CHGNet 0.3.0 (machine-learned potential) run on orthorhombic Cu2S4TaTl (#40), +2.4% isotropic strain within the (001) plane finished: volume = 25.9 Å³ per atom; vs measured: unstrained Cu2S4TaTl (Ama2): volume 23.07 Å³/atom (diffraction)
DFT-PBEsol run on rhombohedral ordered Ga0.8In0.2N (#166) finished: electron effective mass = 0.22 electron masses